First-principles data

GGA-PBEsol run on alpha-bismuth triborate (No. 5) finished: softest optical mode frequency at q = 0 (negative if unstable) = 125.6 1/cm, average ε∞ = 3.495, directionally averaged long-wavelength refractive index = 1.870; vs experiment: electronic permittivity = 2.9 (monoclinic, single crystal, along b, 300 K, polarized IR reflectivity), refractive index = 1.9518 (at 589 nm, greatest principal value)
GGA-PBE run on SnReS2Se2 (P3m1) (remark: doubtful: it includes the strain energy of another functional's geometry) finished: ΔEf = -0.03 eV atom⁻¹
GGA-PBEsol run on ordered W₀.₅Mo₀.₅S₂, 2D slab, both in-plane lattice constants changed by +1% finished: electron affinity (EA) = 4.32 eV
r²SCAN+D3(BJ) run on silver (No. 225) finished: average volume per atom = 16.9 Å³ per atom; vs experiment: volume = 16.87 Å³/atom (diffraction)
GGA-PBE run on In2AsSb (P3m1) finished: ΔEf = -0.16 eV atom⁻¹
GGA-PBEsol run on AlBAs₂ (No. 160) finished: ρ_calc = 4.285 g/cm³, average nearest-neighbor distance = 2.180 Å, lattice constant a = 3.678 Å, unit cell dimension c = 18.62 Å, average distance from the As site to its first coordination shell = 2.239 Å
GGA-PBE run on ordered In₀.₅Ga₀.₅S₀.₅Se₀.₅, 2D slab, both in-plane lattice constants changed by +1% finished: directionally averaged hole effective mass (harmonic mean) = 2.768 mₑ, energy relative to the unstrained structure = 1.209 meV per atom, mean in-plane stress (σxx + σyy)/2 (negative in compression) = 0.732 N/m
vdW-DF-cx run on half-Heusler MnNiSb finished: average volume per atom = 16.8 Å³ per atom; vs experiment: volume = 17.29 Å³/atom (diffraction)
r²SCAN run on Si2GeO6 (C222), +1% biaxial strain in the (010) plane finished: electron effective mass m* = 0.53 mₑ
PET-OMat-S (machine-learned potential) run on copper indium telluride (No. 166) finished: ΔEf = -0.13 eV atom⁻¹; vs experiment: CuInTe2 (I-42d): formation enthalpy = -107.1 kJ/mol
MACE-MPA-0 (machine-learned potential) run on La₂ScTaO₇ (No. 65) (remark: without LO-TO splitting) finished: ω_max(Γ) = 716 1/cm
SevenNet-0 (machine-learned potential) run on ordered K₀.₅Na₀.₅TaO₃ (No. 123), ε_biax = +1.2% in the (110) plane finished: energy relative to the unstrained structure = 4.035 meV per atom, mean in-plane stress (negative in compression) = 4.128 GPa
GGA-PBEsol run on IrPt2PdSi4 (Pm), -1.5% uniaxial strain along [010] finished: longest Pd–X distance (X = first-shell neighbor) = 2.908 Å, mean transverse normal strain = 0.569 %
MACE-MPA-0 (machine-learned potential) run on Hg₂ZnTe₃ (No. 44), under uniaxial strain of -2.25% in the [100] direction finished: energy relative to the unstrained structure = 2.401 meV per atom, uniaxial stress (+ tensile, − compressive) = -0.991 GPa
PET-OMat-S (machine-learned potential) run on BeZnSeTe (P3m1), +0.75% biaxial strain in the (0001) plane finished: average volume per atom = 23.5 Å³ per atom
LDA run on TiSn₄S₉Se (No. 156) finished: average volume per atom = 21.1 Å³ per atom